Computed values

Rh5Cd in P4/mmm | PET-OMAD-S (machine-learned potential) (remark: without LO-TO splitting) | highest phonon wavenumber at q = 0 (without LO–TO splitting): 237 cm^-1
A15 Ta3Au in Pm-3n | r²SCAN+rVV10 | cell volume per atom: 18 A^3/atom [measured: volume 17.78 Å³/atom (diffraction)]
Pd2GeSi in Pmc21 | HSE06 hybrid DFT | theoretical energy gap: 0.0 eV
SrLa2Se3 in P-3m1 | PET-OMat-S (machine-learned potential) (remark: without LO-TO splitting) | highest phonon wavenumber at q = 0 (without LO–TO splitting): 181 cm^-1
Ti3Co2Ir3 in P-62m, uniaxial strain ∥ [0001]: -3.6% | HSE06 hybrid DFT | average DOS within approximately ±0.2 eV of the Fermi level: 0.687 states/eV per atom | E(ε) − E(0): 19.43 meV atom⁻¹ | uniaxial stress (+ tensile, − compressive): -13.25 GPa
Sc3CuO6 in P-1 | r2SCAN meta-GGA | largest Sc–ligand distance in the first coordination shell: 2.311 Å
KLa2RuO6 in C2/m | r2SCAN meta-GGA (remark: not the ground state; without LO-TO splitting) | highest phonon wavenumber at q = 0 (without LO–TO splitting): 687 cm^-1
SnTiO3 in P21/m | r2SCAN meta-GGA (remark: doubtful) | conduction-band effective mass: 3.41 m_e
BaSc2S2Se2 in Cccm | DFT (PBEsol) | cell volume per atom: 29 A^3/atom
4H-zinc sulfide, at 7.5 GPa | HSE06 hybrid DFT (remark: doubtful: the cell may not be fully relaxed) | a-axis length: 3.724 Å | c-axis length: 12.20 Å | density ρ: 4.417 g cm⁻³ | average nearest-neighbor distance: 2.282 Å | shortest Zn–X distance (X in the first shell): 2.282 Å | largest Zn–ligand distance in the first coordination shell: 2.286 Å [measured: ZnS (4H, P63mc) at ambient pressure: a = 3.814, c = 12.46 Å; ZnS (phase not stated) at ambient pressure: density 4.04 g/cm³]
MgYPt4 in F-43m | r2SCAN meta-GGA | lowest optical phonon frequency at Γ (imaginary shown as negative): 18.88 cm^-1
Hg3Zn4Se7 in R3 | PET-OMat-S (machine-learned potential) (remark: without LO-TO splitting) | highest phonon wavenumber at q = 0 (without LO–TO splitting): 198 cm^-1